HgCd$_{2}$S$_{2}$Te (space group I$\bar{4}$m2) by r2SCAN+rVV10 → theoretical band gap 0.5 eV
HgMgSi$_{2}$Sb$_{4}$ (space group I$\bar{4}$) by LDA → theoretical band gap 0.4 eV
CrCuO$_{2}$ (space group Cmcm), ε_[100] = -1.5%, uniaxial by GGA-PBEsol → volume per atom 10 Å³ per atom [experiment: unstrained CrCuO2 (R-3m): volume = 10.91 Å³/atom (diffraction)]
CuBaGe$_{3}$ (space group Fmm2) by GGA-PBEsol → theoretical band gap 0.0 eV
Pt$_{6}$W$_{3}$CrV$_{2}$ (space group C2/m) by PET-OMat-S (machine-learned potential) (remark: not the ground state) → volume per atom 15 Å³ per atom
Ga$_{2}$InYN$_{4}$ (space group I$\bar{4}$), -3.6% biaxial strain parallel to (001), zero out-of-plane strain by MS2 → theoretical band gap 1.8 eV
chalcopyrite InCuS$_{2}$ (space group I$\bar{4}$2d), -1.5% biaxial strain parallel to (001) by r²SCAN → unit cell dimension a 5.439 Å, lattice constant c 11.35 Å, density 4.797 g/cc, mean distance to the closest neighbouring atom 2.348 Å, shortest In nearest-neighbour distance 2.484 Å, longest In bond length in the first coordination shell 2.484 Å [experiment: unstrained InCuS2 (chalcopyrite, I-42d): a = 5.528, c = 11.08 Å (298 K); unstrained InCuS2 (roquesite, chalcopyrite type, I-42d): density = 4.74 g/cm³ (from X-ray cell)]
Sn$_{5}$SrTe$_{6}$ (space group C2/m) by GGA-PBEsol (remark: without LO-TO splitting) → maximum zone-center phonon frequency (no LO-TO splitting) 131 cm^-1
Ti2WRu (space group Fm-3m) by r²SCAN → room-temperature resistivity 11 micro-ohm cm
ordered Sr$_{0.5}$Ca$_{1.5}$Zn (space group P4/mmm) by revTPSS (remark: doubtful: it includes the strain energy of another functional's geometry) → formation enthalpy -0.1 eV atom⁻¹
Co$_{8}$RhNi (space group P4/m) by r2SCAN+rVV10 → net magnetization 1.7 μB/atom
α-ZnP2 (space group P43212), +1% biaxial strain in the (001) plane by r²SCAN → lowest optical-branch frequency at the BZ center (negative for an imaginary mode) 59.68 cm^-1, mean clamped-ion dielectric constant 9.002, n$_{avg}$ (long-wavelength limit, mean over directions) 3.000 [experiment: unstrained ZnP2 (P41212): refractive index = 3.28 (single crystal, at 632.8 nm, in the basal plane, 293 K)]
RhCsFrF$_{5}$ (space group Pmmm) by GGA-PBEsol (remark: doubtful: the cell and its end members may not have kept one structure) → energy of mixing ΔE$_{mix}$ (reference states: Fr$_{2}$RhF$_{5}$ and Cs$_{2}$RhF$_{5}$, both in space group P4/mmm) 0.028 meV atom⁻¹
Ca6ZrSe8 (space group Fm-3m) by MN15-L → theoretical band gap 2.1 eV
Ca$_{3}$SiO$_{5}$ (space group P$\bar{4}$3m) by LDA → total (electronic + ionic) dielectric constant 10
CdZnHgMgTe$_{4}$ (space group Cm), -1% biaxial strain parallel to (010) by HSE → theoretical band gap 1.4 eV
IrNaSe$_{2}$ (space group R3m) by LDA → formation enthalpy -0.6 eV atom⁻¹
PbTa$_{2}$ (space group Cmcm) by SG4 → volume per atom 19 Å³ per atom
Mn$_{3}$Cd$_{3}$S$_{2}$Se$_{4}$ (space group P$\bar{3}$m1) by vdW-DF-cx (remark: not the ground state) → theoretical band gap 0.0 eV
Sn$_{4}$Cu$_{2}$Ni (space group C2/m) by GGA-PBEsol → volume per atom 19 Å³ per atom
MgSrC$_{2}$O$_{6}$ (space group R$\bar{3}$) by HISS+SOC → theoretical minimum vertical band gap 8.305 eV
SnTe (space group Pnma) by GGA-PBEsol → lowest optical-branch frequency at the BZ center (negative for an imaginary mode) 29.32 cm^-1
Zn$_{2}$Co$_{2}$Ge (space group P$\bar{3}$m1), ε_[11$\bar{2}$0] = -1.6%, uniaxial by r²SCAN (remark: without LO-TO splitting) → maximum zone-center phonon frequency (no LO-TO splitting) 303 cm^-1
Zn$_{6}$HfMg (space group P4/mmm) by PET-OMat-S (machine-learned potential) → lowest optical-branch frequency at the BZ center (negative for an imaginary mode) 85.18 cm^-1
CMo2 (space group P-3m1), -1.5% biaxial strain in the (10-10) plane by WC → mean density of states in a window of roughly ±0.2 eV centred on E$_{F}$ 0.459 states/eV per atom, ⟨v$_{F}$⟩ 6.503 10⁵ m/s, E$_{strained}$ − E$_{unstrained}$ 10.07 meV atom⁻¹, mean biaxial stress (tension positive) -9.030 GPa
Ca4Mg2BiAsSb2 (space group Pm) by GGA-PBEsol → formation enthalpy -0.9 eV atom⁻¹
Bi$_{2}$CuBa$_{2}$Li (space group P$\bar{6}$m2) by GGA-PBEsol → Voigt–Reuss–Hill shear modulus 25.28 GPa, E$_{Hill}$ 61.53 GPa, C$_{11}$ 78.28 GPa, C$_{12}$ 20.83 GPa, C$_{13}$ 21.67 GPa, C$_{33}$ 48.92 GPa
Mo2PtRh (space group Cmmm) by GGA-PBEsol → ν$_{VRH}$ 0.266, longitudinal sound speed in the polycrystalline material 6.137 km/s, transverse elastic wave velocity in the polycrystal 3.466 km/s, elastic-constant Debye temperature T$_{D}$ 469.8 K
N$_{2}$SeS$_{2}$O$_{2}$ (space group C2/c), at 1 GPa by rVV10 (remark: without LO-TO splitting) → maximum zone-center phonon frequency (no LO-TO splitting) 1118 cm^-1
ordered Sn$_{0.5}$Ge$_{1.5}$O$_{3}$ (space group R3), at 0.5 GPa by r2SCAN+rVV10 → volume per atom 14 Å³ per atom
WNb$_{2}$TaO$_{6}$ (space group R3) by r2SCAN+D3(BJ)-ATM → mean density of states in a window of roughly ±0.4 eV centred on E$_{F}$ 0.565 states/eV per atom
CdZn3W4O16 (space group P2) by CAM-B3LYP → theoretical band gap 7.5 eV